Calculated properties

ordered PdGe$_{0.5}$Si$_{0.5}$ in P4mm
functional: mBEEF
calculated electronic band gap: 0.00 eV

Ga$_{3}$TeSe$_{2}$ in Cm
functional: PET-OMAD-S+D3(BJ) (machine-learned potential)
K$_{0}$: 34 GPa

AuRbSeTe$_{2}$ in C2/c
functional: LDA
V/N: 31.1 A^3/atom

Pb2SnSeS2 in C2/c
functional: vdW-DF-cx
remark: doubtful: so small a gap may close between the k-points
calculated electronic band gap: 0.09 eV

InGa3AsBi3 in Amm2, +0.5% biaxial strain in the (001) plane
functional: PBEsol
wavenumber of the lowest-lying optical phonon at the Brillouin zone centre (negative if imaginary): 26.14 cm⁻¹

SrBiSbSnO6 in R3
functional: LDA
m$_{e}$*: 1.51 m_e

ordered ZnS$_{0.5}$Se$_{0.5}$ in P3m1, at 2 GPa
functional: LDA+U
calculated electronic band gap: 1.97 eV

NiAs-type SnPt in P6$_{3}$/mmc, -0.75% biaxial strain in the (0001) plane
functional: r2SCAN
density of states within about 0.2 eV of the Fermi energy: 0.343 states/eV per atom
average Fermi velocity: 10.32 10⁵ m/s
E$_{strained}$ − E$_{unstrained}$: 1.983 meV/atom
mean biaxial stress (tension positive): -2.131 GPa

BaB2HfO6 in R-3, +2% uniaxial strain along [11-20]
functional: MACE-MPA-0+D3(BJ) (machine-learned potential)
V/N: 13.2 A^3/atom
measured: unstrained BaB2HfO6 (R3c): volume = 13.00 Å³/atom (295 K, diffraction)

CsGaS$_{2}$ (cesium gallium sulfide) in I4/mcm
functional: optB88-vdW
remark: doubtful: it includes the strain energy of another functional's geometry
ΔH$_{f}$: -1.12 eV atom⁻¹

ZnV$_{2}$O$_{6}$ (zinc vanadium oxide) in C2, +5.4% shear strain between [010] and [001]
functional: PBEsol
remark: without LO-TO splitting
maximum zone-center phonon frequency (no LO-TO splitting): 986 cm⁻¹
measured: unstrained ZnV2O6 (C2/m): highest zone-centre phonon = 914 cm⁻¹ (powder, Raman)

SrCa$_{5}$Te$_{6}$ (strontium calcium telluride) in C2/m
functional: HSE06
calculated electronic band gap: 2.36 eV

wurtzite CdO, +3% biaxial strain in the (10-10) plane
functional: r²SCAN+D4
E$_{strained}$ − E$_{unstrained}$: 4.975 meV/atom
mean biaxial stress (tension positive): 1.767 GPa

Sc-Ti-W compound ScTiW in Imma
functional: PBEsol
density of states within about 0.2 eV of the Fermi energy: 2.033 states/eV per atom
G$_{VRH}$: 32.61 GPa
polycrystalline Young's modulus (Hill): 90.31 GPa
polarization-averaged intraband plasma energy: 3.839 eV
ρ × λ (directional average): 8.415 10⁻¹⁶ Ω m²
Poisson's ratio from the Hill-averaged bulk and shear moduli: 0.385

RbZnP (rubidium zinc phosphide) in P6$_{3}$/mmc
functional: HSE06
calculated direct band gap: 1.450 eV

BaSrCdB2O6 in Cm
functional: r2SCAN
m$_{e}$*: 0.46 m_e